Task: estimate the r2SCAN+U result for BiNiO3 [P-1].
Answer: maximum local magnetic moment 1.66 μ_B, magnetisation μ$_{0M}$ 0.00 T and energy of the lowest non-ferromagnetic order relative to the ferromagnetic state -57 meV per magnetic atom
As measured, it has an ordered moment of 1.76 μB (for Ni, 5 K, neutron powder diffraction).